First-principles data

* Ti₂InC MAX phase, -2.25% uniaxial strain along [0001]: DFT (LDA) average volume per atom 14.1 A^3/atom
* Ba3In2O6 (I4/mmm): PET-MAD-S 1.6 (machine-learned potential) average volume per atom 17.4 A^3/atom [measured: volume 17.29 Å³/atom (diffraction)]
* Ba₂SrSnO (P4/mmm): SevenNet-0 (machine-learned potential) average volume per atom 31.8 A^3/atom
* hexagonal Sb₂Te, +0.75% biaxial strain in the (10-10) plane: r²SCAN+D3(BJ) average volume per atom 32.0 A^3/atom
* NbMoSe₃Te (P3m1), -3% biaxial strain in the (0001) plane: rev-vdW-DF2 average volume per atom 21.9 A^3/atom
* BaCaN₁₂ (Pm): DFT-r2SCAN average volume per atom 14.6 A^3/atom
* TlGaSSe (P6₃mc): r²SCAN+D3(BJ) average volume per atom 25.7 A^3/atom
* c-hafnium(IV) nitride, +1.5% uniaxial strain along [110]: PET-MAD-S 1.6 (machine-learned potential) average volume per atom 10.9 A^3/atom [measured: unstrained Hf3N4 (I-43d): volume 10.75 Å³/atom (diffraction)]